Calculated properties

Within DFT-r2SCAN, SnZr2CGe2 (space group I-4m2, no. 119) (-3% equibiaxial strain in (001)) is found to have a volume of 23.3 Å³/atom.
Co3Fe (space group P-3m1) was studied in DFT-PBE, where its volume equals 11.1 Å³/atom.
Bi2Ga2AlN5 (space group I-4m2, no. 119) was studied in PET-OMAD-S (machine-learned potential), where its volume equals 14.3 Å³/atom.
Within PBE+U, σ-nickel pyrophosphate is found to have a lattice constant a of 4.517 Å, a lattice constant b of 10.00 Å, a lattice constant c of 5.267 Å and a β of the conventional cell of 97.50 °. Experiment gives it a = 4.475, c = 5.212 Å (diffraction, on the paper's own axes).
Within DFT-PBE, α-PbO2-type germanium dioxide is found to have a bulk modulus of 205 GPa. In experiments on GeO2 (Pbcn), the bulk modulus is 256 GPa (powder, diamond-anvil X-ray diffraction).
Within DFT (LDA), Pb3ZrTi2O9 (space group Pmm2) (+1% biaxial strain in the (001) plane) is found to have a computed band gap of 2.02 eV.
Within DFT-PBEsol, LaNiZn2 (space group Cmmm) is found to have a volume of 18.7 Å³/atom.
Within DFT-HSE06, cobalt blue (CoAl2O4) (+2.4% equibiaxial strain in (001)) is found to have a computed smallest direct gap of 5.171 eV and a largest spin moment on one atom of 2.511 μB. Experiment gives CoAl2O4 (Fd-3m) a band gap of 3.9 eV (powder, nanostructure, diffuse reflectance). Experiment gives unstrained CoAl2O4 (spinel, Fd-3m) an ordered moment of 1.9 μB (for Co, collinear, along [001]).